Simulation summary

CsCu2F6 in #141 was studied in HSE06, where its calculated energy band gap equals 0.00 eV.
ZrTiO4 in #2 was studied in r2SCAN+U, where its volume equals 12.9 A^3/atom.
CsAu in #198 was studied in HSE06, where its calculated direct band gap equals 2.62 eV and its calculated band gap with SOC equals 2.51 eV. Experimentally, CsAu (CsCl type, Pm-3m) has an optical gap of 2.6 eV (298 K).
YFe2Ge2 in #139 was studied in r2SCAN, where its calculated energy band gap equals 0.00 eV. In the lab, it shows a band gap of 0 eV (a metal, no gap).
YSi5 in P1 was studied in r2SCAN, where its magnetization M equals 0.00 Bohr magnetons per atom.
Within r2SCAN, the (0001) In2Ti2VS6 surface in #162 is found to have an ionization potential of 4.26 eV.
Within r2SCAN+rVV10, RuVO5 in #13 is found to have a density ρ of 5.37 g cm⁻³ and a cohesive energy Ec of 5.48 eV per atom.
Within r2SCAN+rVV10, Co2Sc2Se5 in Cmc21 is found to have a density ρ of 4.92 g cm⁻³, an energy relative to the most stable decomposition products of 70 meV atom⁻¹ and a cohesive energy Ec of 4.71 eV per atom.
SrCaS2 in #227 was studied in r2SCAN, where its formation energy from the elements equals -2.45 eV per atom.
Within r2SCAN, Mo3CrC3 in #194 is found to have a largest atom-resolved magnetic moment of 1.48 μ_B, a magnetization of 0.24 T, an abs((N_↑ − N_↓)/(N_↑ + N_↓)) at EF of 10 % and an energy by which FM order is favored over the best competing order of 7 meV per magnetic atom.
Within the RPA on formation and cohesion (on r2SCAN's orbitals), Zr3Nb2Ge3 in #193 (remark: from hcp Zr) is found to have a formation energy E_f at the RPA level of -0.80 eV per atom.
Within r2SCAN+rVV10, MgSe in #194 (spin polarization neglected) is found to have a volume of 24.3 A^3/atom.
Within r2SCAN+rVV10, NiN2O2F4 in #14 is found to have a largest atom-resolved magnetic moment of 1.67 μ_B, a magnetization of 0.00 T and an energy by which FM order is favored over the best competing order of -72 meV per magnetic atom.
Sc2RhIr11Sn2B2 in #25 was studied in r2SCAN, where its density ρ equals 16.42 g cm⁻³, its energy relative to the most stable decomposition products equals 42 meV atom⁻¹, its cohesive energy Ec equals 6.65 eV per atom and its total density of states (TDOS) at EF equals 0.33 per eV per atom.
CoNbO4 in #109 was studied in r2SCAN+U, where its shear modulus of elasticity equals 111 GPa and its elastic modulus equals 288 GPa.
Within a test of r2SCAN+U's magnetic order (no splitting calculated), Co2Fe6VO8(PO4)3 in #6 (remark: not an altermagnet) is found to have a mean AM spin splitting at the HSE06 level of 0.000 eV.
Al5Ta2V3O14N2 in #1 was studied in HSE06 (remark: the magnetic order is undecided), where its largest atom-resolved magnetic moment equals 1.49 μ_B, its magnetization equals 0.09 T and its energy by which FM order is favored over the best competing order equals -2 meV per magnetic atom.
Within r2SCAN, LiMn2Co2Sb2 in #115 is found to have a density ρ of 7.58 g cm⁻³, an energy relative to the most stable decomposition products of 130 meV atom⁻¹, a cohesive energy Ec of 3.41 eV per atom and a total density of states (TDOS) at EF of 0.44 per eV per atom.
AgPtAuO2 in #10 was studied in r2SCAN, where its formation energy from the elements equals -0.36 eV per atom.
Within r2SCAN, La4Co5Ir in #12 is found to have a largest atom-resolved magnetic moment of 1.61 μ_B, a magnetization of 0.00 T, an abs((N_↑ − N_↓)/(N_↑ + N_↓)) at EF of 0.00 % and an energy by which FM order is favored over the best competing order of -39 meV per magnetic atom.
Zr2TiN4 in #62 was studied in r2SCAN, where its calculated direct band gap equals 0.41 eV.
Mn4Fe3 in #139 was studied in r2SCAN, where its magnetization M equals 0.44 Bohr magnetons per atom.
Na2CdSiO4 in Pc was studied in HSE06, where its calculated direct band gap equals 4.28 eV and its calculated band gap with SOC equals 4.19 eV.
tetradymite-type Bi2Te2Se in R-3m was studied in r2SCAN+rVV10, where its magnetization M equals 0.00 Bohr magnetons per atom.
Within r2SCAN, the (100) surface of PdTiO4 in I41md is found to have an ionization potential of 7.57 eV.
CdTiN2 in #33 was studied in r2SCAN, where its density ρ equals 5.62 g cm⁻³, its energy relative to the most stable decomposition products equals 126 meV atom⁻¹ and its cohesive energy Ec equals 4.71 eV per atom.
BiIn3Te6 in #62 was studied in r2SCAN+rVV10, where its volume equals 35.7 A^3/atom.
MgB2C6 in #14 was studied in diffusion Monte Carlo on cohesion (with LDA's fixed nodes, against r2SCAN), where its DMC correction to E_coh equals -0.10 eV per atom.
Y2CrZrO6 in P21/c was studied in r2SCAN (remark: not an altermagnet), where its current spin polarization along the optimal direction equals 0.00 %, its largest altermagnetic splitting between spin-up and spin-down bands equals 0.00 eV and its average altermagnetic spin splitting equals 0.000 eV.
β-Ca2SiO4 in P21/c was studied in r2SCAN, where its formation energy from the elements equals -3.31 eV per atom. Experiment gives Ca2SiO4 (P21/c) a formation enthalpy of -3.4165 eV/atom (beta).
Within r2SCAN, GaZr2MoN5 in #1 is found to have a magnetization M of 0.00 Bohr magnetons per atom.
KTi(CN2)2 in #166 (double counting: fixed, bands: r2scan, kelvin: 600) was studied in r2SCAN+DMFT at 600 K with no U on the anions and a fixed double counting, where its magnetic-ion share of the DMFT DOS at the gap edge where that share is smaller (0 if gapless or if a wide band sets the gap) equals 86 %.